According to HISS, AlIn₁₇As₁₈ in R3m has a calculated width of the largest electronic gap close to E_F of 0.840 eV and a calculated energy of the lowest unoccupied state relative to the highest occupied state of 0.840 eV.

According to LDA, Ca₂AuN in Cmcm (remark: doubtful: it includes the strain energy of another functional's geometry) has a heat of formation of -0.98 eV atom⁻¹.

According to PBEsol, a (110)-oriented surface of NbNi in P4/mmm (film 13.4 angstroms in thickness) has an electronic density of states near the Fermi level (within about 0.2 eV) of 0.999 states/eV per atom.

According to PBEsol, a (112̄0)-oriented surface of IrCo in P6̄m2 (film 7.9 angstroms in thickness) has a work function φ of 4.80 eV.

At the PET-OMAD-S (machine-learned potential) level, TaNb3S8 in Immm (remark: doubtful: the cell is unstable against strain in DFT) shows a G_H of 46.36 GPa, a Young's modulus (Voigt–Reuss–Hill average) of 122.3 GPa, a Poisson's ratio from the Hill-averaged bulk and shear moduli of 0.319, a v_L (polycrystal) of 5.874 km/s, a polycrystalline transverse sound velocity of 3.027 km/s and a Debye temperature from elastic wave velocities of 374.4 K.

According to WC, a (0001)-oriented surface of D019 La₃Al (film 10.7 angstroms in thickness) (remark: doubtful: it includes the strain energy of another functional's geometry) has a surface formation energy of 1.01 J/m^2.

According to PBEsol, a (100)-oriented surface of VCr₈ in I4/mmm (film 4.2 angstroms in thickness) (remark: doubtful: the cells may be in different spin or electronic states, so their differences needn't come from the stated change) has a work function φ of 3.87 eV.

According to HSE06+BSE, a nanosheet of SnTeS₄ in Pmn2₁ (1 ML) has an exciton binding energy (lowest direct state) of 0.490 eV and an E_opt (first bright exciton) of 1.290 eV.

At the LDA level, a (100)-oriented surface of MgNiIn in Pnma (film 17.0 angstroms in thickness) shows a work function φ of 3.94 eV.

According to LDA, Nb₃Te₂ in I4/mmm has an electronic density of states near the Fermi level (within about 0.4 eV) of 0.570 states/eV per atom.

At the EV93 level, the (100) surface of Tl2ZnF4 in I4/mmm (8.2 Å film) shows a CBM depth below vacuum of 1.74 eV.

At the PBEsol level, a (101̄0)-oriented surface of MgRh₃In₂ in P3̄m1 (film 15.5 angstroms in thickness) shows a work function φ of 4.43 eV.

At the MACE-MPA-0 (machine-learned potential) level, a neutral Ge vacancy in PdNi3GeSi3 in Pm (32-atom cell, from the pure elements) shows an energy of formation of 1.20 eV.

At the HSEsol level, Nb5CrMn4 in P4/mmm shows a calculated band-gap energy of 0.00 eV.

According to r2SCAN, Mg2CuGa8 in Cmmm has an electronic density of states near the Fermi level (within about 0.4 eV) of 0.328 states/eV per atom.

According to r2SCAN, a (101̄0)-oriented surface of cesium auride oxide in P6₃/mmc (film 6.7 angstroms in thickness) has a CBM depth below vacuum of 1.16 eV.

At the r2SCAN level, a (010)-oriented surface of In₂Ga₃PAs₄ in Imm2 (film 10.2 angstroms in thickness) shows a surface formation energy of 0.68 J/m^2.

According to MACE-MPA-0 (machine-learned potential), HfZr₂Ru₃Ge₂Si in Amm2 has a heat of formation of -0.87 eV atom⁻¹.

According to r2SCAN, the (100) surface of Tl2HgSiSe4 in I-42m (11.9 Å film) has an ionization potential (IP) of 5.57 eV.

According to PBEsol, ZrNbTaAu₂ in Cmcm has a bulk modulus B of 178 GPa.

At the HSE06 level, a titanium atom occupying a rhodium lattice site in CsCl-type RhIn in Pm3̄m (1 out of 16) (remark: doubtful) shows a substitution energy of 1.37 eV.

According to HSE06, BaPd₂P₄ in I4/mmm has a volume of 19.8 A^3/atom.

According to SevenNet-0 (machine-learned potential), lithium cadmium borate in P1̄ has a volume of 11.6 A^3/atom. Experimentally, LiCdBO3 (P-1) has a volume of 10.99 Å³/atom (diffraction).

According to HSE06, a neutral Pt-on-In antisite (3-fold site) in BaPtIn5 in P4/mmm (28-atom cell, from the pure elements) (remark: doubtful: it includes the strain energy of another functional's geometry) has an energy of formation of 0.41 eV.

According to HSE12s+SOC, the (100) surface of Ti3Zn2Ga in Cmmm (5.9 Å film) (remark: doubtful: it includes the strain energy of another functional's geometry) has a surface formation energy of 1.91 J/m^2.

At the r2SCAN level, Ba4SnTe3S12 in Pm shows an electron effective mass m* of 0.81 m_0.

According to PET-MAD-S 1.6 (machine-learned potential), Ta₄GaTe₂Se₂S₄ in Imm2 has a heat of formation of -0.93 eV atom⁻¹.

According to r²SCAN+SOC, a (110)-oriented surface of Ir₃PtAl₄ in P4/mmm (film 4.1 angstroms in thickness) (remark: doubtful: it includes the strain energy of another functional's geometry) has a surface formation energy of 2.27 J/m^2.

According to WC, AlB2-type MnB2 in P6/mmm has an electronic density of states near the Fermi level (within about 0.4 eV) of 0.265 states/eV per atom and a maximum site-projected spin moment of 2.415 μB. In experiments on it, the ordered moment is 2.6 μB (for Mn, 77 K).

According to LDA, NbCo4Ag in F-43m has a heat of formation of -0.05 eV atom⁻¹.

At the HSE06 level, a neutral silicon vacancy in CaAl₂Si₂ in P6₃/mmc (relative to the pure elements, supercell of 30 atoms) (remark: doubtful: it includes the strain energy of another functional's geometry) shows an energy of formation of 1.86 eV.

According to PBEsol, a (101̄0)-oriented surface of KSrBi in P6₃/mmc (film 5.1 angstroms in thickness) has a surface formation energy of 0.77 J/m^2.